* hexagonal WSiC2 (P6_3mc), V_Si^{0}, supercell size: 32 atoms: GGA-PBE electronic DOS in a window of about ±0.4 eV centered on the Fermi energy 0.344 states/eV per atom
* tetragonal SnSiO4 (I4_1md): mBJ average electron effective mass 0.35 m_e
* monoclinic YGaAlN3 (Cm), Zn_Al, 1/6 substitution: r²SCAN total spin moment ms of the cell 1 Bohr magnetons, maximum local spin moment 0.269 Bohr magnetons
* orthorhombic Ni2GeSi(100) surface (Pmn2_1), 8.4 Å thick: GGA-PBE WF 4.8 eV
* orthorhombic Sn4GeSi3 (Pmm2): GGA-PBE a-axis lattice constant 4.272 Å, lattice parameter b 4.327 Å, lattice constant c 12.24 Å
* Sn7ZnO8 (Pmm2): SevenNet-l3i5+D3(BJ) (machine-learned potential) bulk modulus B0 34 GPa
* monoclinic MgCdZn2SeTe3 (Pm): WC hole conductivity effective mass (directional harmonic mean) 0.479 m_e, energy of mixing ΔE_mix (reference states: Cd2Zn2SeTe3 and Mg2Zn2SeTe3, both in space group Pmm2) 0.058 meV atom⁻¹
* Sn2Ge2Se5O3, atomically thin sheet: PW91 WF 5.3 eV
* monoclinic GeSi3(001) surface (P2/m), hydrogen-terminated film, 13.5 Å thick: GGA-PBE ionisation energy 4.4 eV
* HfGeO4 (P21/m): SCAN (remark: doubtful) hole conductivity effective mass (directional harmonic mean) 2.323 m_e
* trigonal Ag2GaAlO4 (P-3m1): GGA-PBE second-order elastic constant C33 411.7 GPa, second-order elastic constant C44 18.23 GPa, Voigt-Reuss-Hill Poisson ratio ν_VRH 0.338
* rhodochrosite (MnCO3) (R-3c), neutral F interstitial, 40-atom cell: r²SCAN largest displacement of a host atom 1.352 Å
* tetragonal FeCo2Ni3(110) surface (P4mm), 6.9 Å thick: GGA-PBEsol ⟨dNN⟩ 2.388 Å, separation of the film's two opposite outermost atomic planes 5.310 Å, minimum distance between any two atoms 2.356 Å
* hexagonal Sc3CuS3Se2 (P-62m): MACE-MPA-0 (machine-learned potential) bulk modulus B0 43 GPa
* rhombohedral CoPd(11-20) surface (R-3m), 5.4 Å thick: EAM (force field) surface energy γ 1.9 J m⁻²
* trigonal LiBSe2(11-20) surface (P3m1), 3.5 Å thick: GGA-PBE ionisation energy 5.6 eV
* GaAlO3 (R32), Pb substituting for Ga, 1 in 8: GGA-PBE total spin moment ms of the cell 0.926 Bohr magnetons, maximum local spin moment 0.244 Bohr magnetons
* SiGeO4 (P21), (100) surface, 4.3 Å film: GGA-PBE (remark: doubtful: it includes the strain energy of another functional's geometry) surface energy γ 0.5 J m⁻²
* triclinic Cs2SiSe4 (P-1), Al_Si, 1/4 substitution: PBEsol+D3(BJ) theoretical width of the largest electronic gap close to EF 1.619 eV, theoretical highest occupied to lowest unoccupied eigenvalue gap 0.000 eV
* monoclinic SiGe (Cm), V_Ge^{0} (site 5 of 6), supercell size: 36 atoms: GGA-PBEsol (remark: doubtful) total spin moment ms of the cell 0.206 Bohr magnetons, maximum local spin moment 0.035 Bohr magnetons
* 2H delafossite CuAlO2, Cu_Al^{0}, supercell size: 32 atoms: HSE (remark: doubtful) total spin moment ms of the cell 2 Bohr magnetons
* MoSeTe (P63mc), neutral Mo vacancy, 24-atom cell, from the pure elements: PET-MAD-S 1.6 (machine-learned potential) (remark: doubtful: it includes the strain energy of another functional's geometry) formation energy 3.2 eV
* tetragonal GaSb(100) surface (I-4m2), 10.9 Å thick: r²SCAN+D3(BJ) WF 4.5 eV [experimental value: GaSb (F-43m): work function 4 eV (single crystal, (100) face, p-type)]
* rock salt EuO: MACE-MPA-0 (machine-learned potential) average volume per atom 16 Å³/atom [experimental value: volume 17.01 Å³/atom (diffraction)]